GFN1-xTB (tight binding) run on trigonal Al6As5P (P31m, trigonal) finished: atomic volume = 21.6 Å³ per atom
PET-OMat-S (machine-learned potential) run on hexagonal Ca3Ag3AsP2 (P-62c, hexagonal) finished: atomic volume = 20.8 Å³ per atom
PBE run on tetragonal SrCaTiSnO6 (I-4, tetragonal) finished: atomic volume = 12.6 Å³ per atom
SevenNet-0 (machine-learned potential) run on monoclinic La4O4SSe (P2/m, monoclinic) finished: atomic volume = 20.4 Å³ per atom
GFN1-xTB (tight binding) run on cubic AgBr (F-43m, cubic) finished: atomic volume = 31.6 Å³ per atom; vs measured: AgBr (Fm-3m): volume 24.07 Å³/atom (diffraction)
PET-MAD-S 1.6 (machine-learned potential) run on monoclinic Cd3HgZnTe5 (Cm, monoclinic) finished: atomic volume = 33.9 Å³ per atom
PBE run on beta-Lu2Si2O7 finished: atomic volume = 12.7 Å³ per atom; vs measured: volume 12.51 Å³/atom (293 K, diffraction)
PET-OMat-S (machine-learned potential) run on monoclinic LiLa2RuO6 (P21/c, monoclinic) (remark: not the ground state) finished: atomic volume = 12.6 Å³ per atom; vs measured: volume 12.20 Å³/atom (diffraction)